DFT results

A sheet of WSTe [P-3m1] (3 layers) was studied in rev-vdW-DF2 (remark: doubtful), where its electron affinity equals 3.50 eV.
An ultrathin sheet of Bi3SbSe6 was studied in TPSS (remark: doubtful), where its electron affinity equals 4.96 eV.
Within HSE06 hybrid DFT, a CsRbClI(11-20) slab [R3m] (7.7-Å-thick slab) is found to have an electron affinity of 1.49 eV.
an ordered Ga0.5Al0.5N(11-20) slab [P3m1] (7.9-Å-thick slab) was studied in DFT (PBEsol), where its electron affinity equals 3.60 eV.
A sheet of W2MoS4Se2 was studied in HSE06 hybrid DFT (remark: doubtful), where its electron affinity equals 3.91 eV.
Within DFT (PBE), a MnZnOS(11-20) slab [P3m1] (3.6-Å-thick slab) is found to have an electron affinity of 3.57 eV.
Within DFT-LDA, an ordered MgS0.5Se0.5(110) slab [P4/mmm] (5.3-Å-thick slab) is found to have an electron affinity of 3.08 eV.
Within r²SCAN+D3(BJ), an ultrathin sheet of ordered GaTe0.5Se0.5 [P3m1] (1L) (remark: doubtful) is found to have an electron affinity of 3.64 eV.
an In2AlSb2As(100) slab [Imm2] (4.4-Å-thick slab) was studied in DFT (PBE), where its electron affinity equals 3.64 eV.
The (100) surface of rutile HfO2 [P42/mnm] (4.9 Å film) was studied in DFT (PBE), where its electron affinity equals 3.46 eV. Measurements on HfO2 (phase not stated) find an electron affinity of 2.5 eV.
An ultrathin sheet of delta-gallium monoselenide [P63mc] (3 monolayers) was studied in r²SCAN+D3(BJ), where its electron affinity equals 3.71 eV. Experimentally, GaSe (phase not stated) has an electron affinity of 3.35 eV.
an ordered Cd0.5Hg0.5Te(110) slab [Pmc21] (8.0-Å-thick slab) was studied in r2SCAN meta-GGA, where its electron affinity equals 4.00 eV.
a Hg2Zn3S4Se(11-20) slab [R3m] (7.9-Å-thick slab) was studied in DFT (PBE), where its electron affinity equals 4.03 eV.
Within DFT (PBE), a zirconium orthogermanate(010) slab [Cmmm] (13.5-Å-thick slab) is found to have an electron affinity of 6.07 eV.
The (010) surface of Cd2SnO4 [Pbam] (15.2 Å film) was studied in optB88-vdW, where its electron affinity equals 5.63 eV.
Within HSEsol, a (010)-cut slab of YScInN3 (film thickness ~7 Å, plane indexed on the ordered lattice, Bi replacing the outermost Y atoms) is found to have an electron affinity of 2.91 eV.
The (100) surface of alpha-cristobalite-like CO2 [P41212] (8.1 Å film) was studied in SCAN, where its electron affinity equals 3.40 eV.
a 2H-carborundum(11-20) slab [P63mc] (7.7 Å layer with hydrogen surface passivation) was studied in PBE0@PBE, where its electron affinity equals 1.40 eV.
Within r2SCAN meta-GGA, the (010) surface of Cd3SeTe2 [Imm2] (20.2 Å film) is found to have an electron affinity of 4.28 eV.
Within HSE06@PBE, a hafnium(IV) silicate(110) slab [I41/amd] (4.7-Å-thick slab) is found to have an electron affinity of 3.33 eV.
Within RPBE, a silicon dicarbide(11-20) slab [P-3m1] (4.4-Å-thick slab) is found to have an electron affinity of 4.46 eV.
Within r2SCAN meta-GGA, an ultrathin sheet of PbSnS2 (remark: doubtful) is found to have an electron affinity of 2.28 eV.
An ultrathin sheet of skippenite (Bi2Se2Te) [R-3m] (2 monolayers) was studied in DFT-LDA, where its electron affinity equals 5.12 eV.
Within DFT (PBEsol), a B1 barium monosulfide(110) slab (20.2-Å-thick slab) is found to have an electron affinity of 2.30 eV. In the lab, BaS (cubic, Fm-3m) shows an electron affinity of 0.84 eV (800 K).
Within DFT (PBE), a lanthanum hexaboride(111) slab [Pm-3m] (4.8-Å-thick slab) is found to have an electron affinity of 3.99 eV.
a scandium sesquioxide(0001) slab [P-3m1] (5.5-Å-thick slab) was studied in PW91, where its electron affinity equals 3.15 eV.
Within PBEsol+D3(BJ), a sphalerite-type cadmium(II) telluride(110) slab (9.4-Å-thick slab) is found to have an electron affinity of 3.85 eV. In experiments on CdTe (F-43m), the electron affinity is 4.28 eV.
a GeHfO4(100) slab [Cmmm] (6.6-Å-thick slab) was studied in DFT (PBE), where its electron affinity equals 6.32 eV.
Within TPSS, a (001)-cut slab of ordered Zr0.5Ti0.5O2 (~8 Å thick ({001} of the parent tetragonal lattice)) is found to have an electron affinity of 3.62 eV.
Within DFT (PBE), a lonsdaleite elemental silicon(11-20) slab (15.3 Å layer with hydrogen surface passivation) is found to have an electron affinity of 3.63 eV.
Within TPSS, a baddeleyite-type TaNO(001) slab (10.3-Å-thick slab) is found to have an electron affinity of 4.91 eV.
A sheet of BiSbSe2Te [R3m] (3 layers) was studied in optB86b-vdW, where its electron affinity equals 4.95 eV.